cubic Y2O3 (space group Ia-3), at 4 GPa | HSE06@PBE | theoretical Eg (direct) 5.941 eV; vs experimental value: Y2O3 (Ia-3) at ambient pressure: band gap 5.6 eV (approximate)
Ru2TaTi (space group #51) | r2SCAN (remark: doubtful: it includes the strain energy of another functional's geometry) | enthalpy of formation -0.60 eV per atom
GeTiO4 (space group Cmmm) | revPBE | average volume per atom 10.6 Å^3/atom
antiperovskite SnSc3C | RPBE | D(E) averaged from about 0.2 eV below to about 0.2 eV above EF 0.519 states/eV per atom | shear modulus (VRH average) 78.44 GPa | VRH-averaged elastic modulus E 184.4 GPa | stiffness matrix element C11 205.9 GPa | stiffness matrix element C12 39.22 GPa | stiffness matrix element C44 75.33 GPa
Bi2PrO4Br (space group #123), using the PrBi2O4I cell parameters | r2SCAN | magnetization M 0.24 Bohr magnetons per atom
Al2BiScO6 (space group #121), at 10 GPa | SevenNet-0 (machine-learned potential) | average volume per atom 9.8 Å^3/atom
Ga2InScO6 (space group #164), (0001)-plane biaxial strain: -2% | LDA | theoretical electronic band gap 2.24 eV
rubidium tetrafluoroaluminate (RbAlF4) (space group #127) | HSE06@PBE | theoretical electronic band gap 9.52 eV
TiZr2HfO8 (space group #6), uniaxial ε_[001] = +1%, ε⊥ = 0 | PET-MAD-S 1.6 (machine-learned potential) | strain-induced change in total energy 0.802 meV/atom | tension-positive uniaxial stress 1.304 GPa
SnSSe, sheet | LDA | average in-plane Young's modulus of the sheet 67.92 N/m
B2NP (space group #35), at 4.5 GPa | PBE+D3(BJ) | a-axis length 2.807 Å | b-axis lattice constant 6.386 Å | unit cell dimension c 4.998 Å | crystallographic density Dx 2.469 g/cm³ | avg. NN distance rNN 1.550 Å | distance from phosphorus to the closest atom in its first coordination shell 1.766 Å
rock salt holmium bismuthide, +4.5% shear deformation between [110] and [001] | SevenNet-0 (machine-learned potential) | strain-induced change in total energy 1.661 meV/atom | tangential stress 0.406 GPa
Cd6S3SeTe2 (space group #156) | PET-OMAD-S (machine-learned potential) | lowest ω_opt(Γ) (< 0 if imaginary) 20.97 cm-1
HfSi2O6 (space group #21) | PBE | average volume per atom 17.0 Å^3/atom
Nb5Ta3N8 (space group #44), [001] axis strained uniaxially by +1.2% | PET-OMAD-S (machine-learned potential) | strain-induced change in total energy 1.813 meV/atom | tension-positive uniaxial stress 4.680 GPa
SnGeSi2O8 (space group #12) | LDA | hole effective mass mh* harmonically averaged over directions 1.311 m_e
NbTaSi2 (space group Cmmm) | r2SCAN (remark: doubtful) | D(E) averaged from about 0.2 eV below to about 0.2 eV above EF 0.435 states/eV per atom
CrMo2VN4 (space group #164) | MACE-MPA-0 (machine-learned potential) | stiffness matrix element C44 183.0 GPa | polycrystalline Poisson's ratio ν (Hill average) 0.301 | polycrystalline P-wave velocity 9.052 km/s | transverse sound velocity vt of the polycrystalline aggregate 4.825 km/s | elastic-constant Debye temperature TD 760.6 K
hexagonal-diamond germanium, (0001)-plane biaxial strain: +0.75% | r2SCAN | lowest ω_opt(Γ) (< 0 if imaginary) 56.56 cm-1
Rh3Ru7 (space group #156), (10-10)-plane biaxial strain: +2% | PBEsol | D(E) averaged from about 0.2 eV below to about 0.2 eV above EF 1.004 states/eV per atom | strain-induced change in total energy 20.46 meV/atom | mean biaxial stress (tension positive) 12.01 GPa
indium disilicate (In2Si2O7) (space group #12) | r2SCAN (remark: doubtful) | hole effective mass mh* harmonically averaged over directions 2.272 m_e
HfTiN (space group Cmmm), -1.5% biaxial strain in the (001) plane | PBEsol | D(E) averaged from about 0.2 eV below to about 0.2 eV above EF 0.452 states/eV per atom | strain-induced change in total energy 9.443 meV/atom | mean biaxial stress (tension positive) -7.315 GPa
CdZn3Te4 (space group Amm2) | HSE06@PBE | theoretical electronic band gap 1.63 eV
AlTaO4 (space group Cmc21) | r2SCAN | average volume per atom 11.9 Å^3/atom; vs experimental value: AlTaO4 (C2/m): volume 11.73 Å³/atom (diffraction)